GGA-PBE gives K5Mn6Sb4As2 [I4/mmm] a mean atomic volume of 26.8 A^3/atom. r²SCAN+rVV10 gives TlYTe2 [P-3m1] a mean atomic volume of 34.7 A^3/atom. GGA-PBE gives ScWC [P4/nmm] a mean atomic volume of 13.9 A^3/atom. r²SCAN gives Rb3Sc2CrO6 [C2/m] a mean atomic volume of 14.1 A^3/atom. r²SCAN+rVV10 predicts that RbBiF6 [R-3] has a mean atomic volume of 15.9 A^3/atom. When it is measured, the volume is 16.93 Å³/atom (diffraction). GGA-PBE gives NaBa2O [Cmme] a mean atomic volume of 44.5 A^3/atom. GGA-PBE gives Li2AgIn [F-43m] a mean atomic volume of 18.0 A^3/atom. In experiments on it, the volume is 17.74 Å³/atom (diffraction). GGA-PBE gives V7B6S6 [R-3] a mean atomic volume of 11.8 A^3/atom. r²SCAN gives MnFeSn4 [I422] a mean atomic volume of 20.0 A^3/atom. r²SCAN+D4 gives N2S3O [Cc] a mean atomic volume of 19.5 A^3/atom. r²SCAN predicts that MnCrO3 [Im-3] has a mean atomic volume of 9.7 A^3/atom. r²SCAN gives Ac2NiVO6 [C2/m] a mean atomic volume of 12.3 A^3/atom. r²SCAN gives CoB2 [Pnma] a mean atomic volume of 7.2 A^3/atom. GGA-PBE gives ReMnB4 [P-6m2] a mean atomic volume of 8.5 A^3/atom. r²SCAN gives C15 GdRh2 a mean atomic volume of 17.7 A^3/atom. r²SCAN predicts that LiTiF3 [Pm-3m] has a mean atomic volume of 9.6 A^3/atom. r²SCAN+rVV10 gives TlHg2SbTe4 [C2] a mean atomic volume of 34.0 A^3/atom. r²SCAN+rVV10 predicts that Pb2PO3F3 [Cc] has a mean atomic volume of 14.5 A^3/atom. r²SCAN+U predicts that FeO [P42/mmc] has a mean atomic volume of 12.2 A^3/atom. In experiments on FeO (R-3m), the volume is 10.05 Å³/atom (10 K, diffraction). HSEsol gives TlLaS2 [R-3m] a mean atomic volume of 28.3 A^3/atom. GGA-PBE predicts that LuMgRhSn [F-43m] has a mean atomic volume of 20.2 A^3/atom. r²SCAN gives Sc2Pt3Zn [P-3m1] a mean atomic volume of 16.5 A^3/atom. r²SCAN+U+rVV10 predicts that LiMnRuBr6 [P312] has a mean atomic volume of 25.0 A^3/atom. r²SCAN+rVV10 gives BiAl2AsO6 [P-3] a mean atomic volume of 13.3 A^3/atom.